DFT-LDA run on Rb2Cd2SSe2 [C2/m, #12], (110) face, 12.2 Å film finished: ionization potential = 4.2 eV
r²SCAN run on MgCu2In, (110) film, about 11 Å thick, with Zn for the outermost Cu (remark: doubtful) finished: vacuum work function = 4.2 eV
r²SCAN run on CrAsSe [Pca21], neutral Se vacancy, 24-atom cell, from the pure elements finished: formation enthalpy = 3.1 eV
GGA-PBEsol run on Cu5Sn [F-43m, #216], Cd-for-Sn substitution, 1 in 4 finished: near-Fermi-level density of states (DOS, window half-width ≈ 0.4 eV) = 0.381 states/eV per atom
WC run on Ga6Sn [P4/nbm, #125], (100) face, 8.6 Å film (remark: doubtful: it includes the strain energy of another functional's geometry) finished: surface energy γ = 0.7 J/m^2
HSEsol run on Hf2V3Fe [P63/mmc] finished: near-Fermi-level density of states (DOS, window half-width ≈ 0.4 eV) = 0.640 states/eV per atom
HSE run on La2AgSi3 [Fmmm, #69] finished: near-Fermi-level density of states (DOS, window half-width ≈ 0.4 eV) = 0.307 states/eV per atom
PET-OMAD-S (machine-learned potential) run on HfSi (hafnium monosilicide) [Fm-3m, #225] finished: V/N = 19 Å3/atom [lab value: HfSi (Pnma): volume 16.97 Å³/atom (diffraction)]
GGA-PBEsol run on ordered CdSnAs0.5P1.5 [Fmm2, #42] finished: V/N = 26 Å3/atom
GGA-PBEsol run on In5P2AsSb2 [Imm2] finished: lowest optical phonon frequency at Γ (imaginary shown as negative) = 33.64 cm^-1
HSE run on Ge10Si5C [P1, #1], neutral Ge monovacancy (site 5 of 10), 32-atom cell, from the pure elements (remark: doubtful: it includes the strain energy of another functional's geometry) finished: formation enthalpy = 2.9 eV
SCAN+rVV10 run on pseudo-hollandite TlCr5S8 (remark: not the ground state) finished: theoretical widest DOS gap near the Fermi level E_F = 1.044 eV, theoretical gap between the highest occupied and lowest unoccupied levels = 1.044 eV